Crystal & Space group & Case & Theory & Result & experiment \\
\hline
BaIrBe & P4/nmm & (001) surface & r²SCAN+rVV10 & γ_surf 0.26 J/m^2 & - \\
ordered ZnZr0.5Ti0.5N2 & Pc & - & HSE06+D3 & net magnetic moment μ 0.00 μ_B/atom & - \\
NaCl-type LaTe & - & - & DFT (PBE) & density 6.49 g/cc; ΔE vs. competing phases -169 meV per atom; atomization energy per atom 4.92 eV per atom; DOS at the Fermi level 0.77 per eV per atom & density = 6.68 g/cm³ (cubic, theoretical density) \\
rock-salt YSb & Fm-3m & - & r2SCAN meta-GGA & net magnetic moment μ 0.00 μ_B/atom & - \\
CaTaB4 & P6/mmm & - & DFT (PBE) & density 7.02 g/cc; ΔE vs. competing phases -25 meV per atom; atomization energy per atom 6.39 eV per atom; DOS at the Fermi level 0.31 per eV per atom & - \\
LuBN2 & R-3m & - & r²SCAN+rVV10 & volume 13.1 Å3/atom & - \\
Ga18In18N36 (5 nm thick) with Sr-O defects & - & - & VASP (HSE06 on PBE+U geometries) & trap energy measured from the top of the valence band 0.4000 eV; electron capture barrier 0.283 eV & - \\
CsHf3ZrN5 & R3m & - & r²SCAN+rVV10 & density 10.03 g/cc; ΔE vs. competing phases 29 meV per atom; atomization energy per atom 6.82 eV per atom; DOS at the Fermi level 0.06 per eV per atom & - \\
RbGaO2 & I-42d & - & HSE06 hybrid DFT & calculated bandgap 4.85 eV & - \\
CaPtO3 & Cmcm & - & r2SCAN meta-GGA & volume 11.4 Å3/atom & volume = 11.40 Å³/atom (diffraction) \\
Ba4SbI5 & Immm & - & HSE06 hybrid DFT & calculated direct band gap 1.96 eV & - \\
TaRu3C & Pm-3m & - & r2SCAN meta-GGA & density 12.63 g/cc; atomization energy per atom 6.97 eV per atom; DOS at the Fermi level 0.64 per eV per atom & - \\